[B1WC] triclinic Cl12 Ni1 Ta2 [P-1, triclinic]: magnetic moment = 0.13 Bohr magnetons per atom
[PBEsol+DMFT] cubic B1 Co3 Sm1 [Pm-3m, cubic], on the lattice of SmRh3B: largest lasting magnetic moment of any d shell in the paramagnetic regime = 0.479 μ_B, largest instantaneous d-shell magnetic moment = 1.507 μ_B, mass enhancement m*/m = 2.223
[DD-PBE0] orthorhombic As1 Cl2 H5 [Imm2, orthorhombic]: calculated minimum direct band gap = 7.945 eV
[PBEsol] rhombohedral Ga6 O1 [R-3m, rhombohedral]: calculated VBM–CBM gap = 0.00 eV
[PET-MAD-S 1.6 (machine-learned potential)] tetragonal Al1 La12 Zn3 [P4/mmm, tetragonal]: volume = 29.7 Å3/atom
[r2SCAN] hexagonal Ru2 Te1 [P63/mmc, hexagonal]: bulk modulus K = 183 GPa
[r2SCAN] Ni7Si [Fm-3m], -2.4% uniaxial strain along [111]: magnetic moment = 0.43 Bohr magnetons per atom
[PBEsol] trigonal Hf3 N6 Ta2 W1 [P3m1, trigonal]: average DOS within approximately ±0.4 eV of the Fermi level = 0.324 states/eV per atom
[r²SCAN+D3(BJ)] tetragonal Bi2 O1 S2 [P4/nmm, tetragonal]: length of lattice vector a = 3.945 Å, cell length c = 13.91 Å, density ρ = 7.640 g/cm^3, nearest-neighbor distance averaged over all atoms = 2.497 Å [measured: a = 3.961, c = 13.802 Å (tetragonal layered, CeOBiS2 type, 300 K, synchrotron powder XRD)]
[PBEsol] VFe4AlSi2 [R3m]: average DOS within approximately ±0.4 eV of the Fermi level = 0.493 states/eV per atom
[r²SCAN+D3(BJ)] orthorhombic C2 Li1 N3 [Cmcm, orthorhombic]: density ρ = 1.845 g/cm^3, nearest-neighbor distance averaged over all atoms = 1.358 Å, length of lattice vector a = 3.403 Å, lattice constant b = 5.543 Å, cell length c = 13.93 Å, mean distance between the lithium site and the 2 closest atoms = 2.174 Å
[PET-OMAD-S (machine-learned potential)] monoclinic Ga2 Ge2 Te7 [C2/m, monoclinic] (remark: without LO-TO splitting): maximum zone-center phonon frequency (no LO-TO splitting) = 256 cm^-1
[HSE06] monoclinic Cr1 Mg2 N4 Ta1 [P2/m, monoclinic]: d_min(Mg–first shell) = 2.178 Å, longest Mg bond length in the first coordination shell = 2.220 Å
[OFR2] tetragonal Co1 Pt1 Si2 Sr2 [P-4m2, tetragonal], -0.8% biaxial strain in the (001) plane: average DOS within approximately ±0.2 eV of the Fermi level = 0.408 states/eV per atom, E_strained − E_unstrained = 1.212 meV atom⁻¹, direction-averaged in-plane stress σ_ip (positive for tension) = -1.046 GPa
[PBEsol] CsHgNO3Cl2 [P63/mmc], +0.5% biaxial strain in the (10-10) plane: calculated VBM–CBM gap = 2.90 eV [measured: unstrained CsHgNO3Cl2 (P63/mmc): band gap = 3.1 eV]
[SevenNet-0 (machine-learned potential)] tetragonal C2 Mo1 Si1 [P-4m2, tetragonal] (remark: without LO-TO splitting): maximum zone-center phonon frequency (no LO-TO splitting) = 685 cm^-1
[LDA] hcp cobalt metal [P63/mmc, hexagonal], spins up-down-up-down: average DOS within approximately ±0.4 eV of the Fermi level = 2.477 states/eV per atom, largest local spin magnetic moment μ_spin = 0.000 μ_B, energy relative to the state initialized with parallel spins = 107.9 meV per Co atom [measured: Co (P63/mmc): ordered moment = 1.72 μB (for Co, 0 K, neutron diffraction)]
[rev-vdW-DF2] orthorhombic Co7 Ni5 [Pmm2, orthorhombic]: magnetic moment = 1.19 Bohr magnetons per atom
[LAK] CaRhO6Br [P312], -1.2% biaxial strain in the (0001) plane: calculated minimum direct band gap = 1.858 eV
[r2SCAN] orthorhombic As1 Ga6 Sb5 [C222, orthorhombic]: length of lattice vector a = 6.059 Å, lattice constant b = 18.16 Å, cell length c = 6.057 Å, density ρ = 5.491 g/cm^3, nearest-neighbor distance averaged over all atoms = 2.585 Å
[r2SCAN] Ag2MnF6 [C2/m]: magnetic moment = 0.33 Bohr magnetons per atom
[r2SCAN] S2 Se1 Te1 W2, free-standing 2D crystal: E_form = -0.60 eV per atom
[AM05] rhombohedral H1 I2 K1 [R-3m, rhombohedral]: lowest q = 0 optical phonon frequency ν_opt (minus sign if imaginary) = 35.21 cm^-1
[HSE06] rhombohedral Hg1 N2 Sc6 Zn1 [R32, rhombohedral] (remark: doubtful: it includes the strain energy of another functional's geometry): E_form = -1.17 eV per atom